Computed values

Ti3Te2(001) surface (space group I4/mmm, #139) by r2SCAN+rVV10 -> surface energy 0.22 J/m²
Cs2CuBi (space group Cmcm) by r2SCAN+rVV10 -> density 5.47 g/cm³, energy above competing phases 95 meV/atom, cohesive energy 2.38 eV/atom
KSnP (space group P63mc) by r²SCAN -> energy of formation -0.46 eV per atom
Rb2Sr3Cl8 (space group C2/m, #12) by PBEsol ΔSCF, scaled to measurement -> estimated energy of Ce³⁺'s lowest 4f-5d absorption 3.61 eV
PtZn3(221) surface (space group Pm-3m, #221) by r²SCAN -> surface energy 1.14 J/m²
Ti2GeO6(100) surface (space group P-1, #2) by r²SCAN -> surface energy 0.83 J/m²
Cd4SiS4Cl4 (space group F-43m) by r2SCAN+rVV10 -> binding energy of a hydrogen-like donor 30.6 meV, orbital radius of a hydrogen-like donor 22.3 Å, static permittivity that screens a point charge 10.5
BaLa2ZnSe5 (space group P21/c, #14) by r2SCAN+rVV10 -> elongation of the equilibrium shape 1.01, flatness of the equilibrium shape 1.05, share of the equilibrium shape on its main form of face 17 %, mean surface energy of the equilibrium shape 0.61 J/m², formation energy of a 5 nm particle -1.835 eV per atom, sphericity of the equilibrium shape 0.94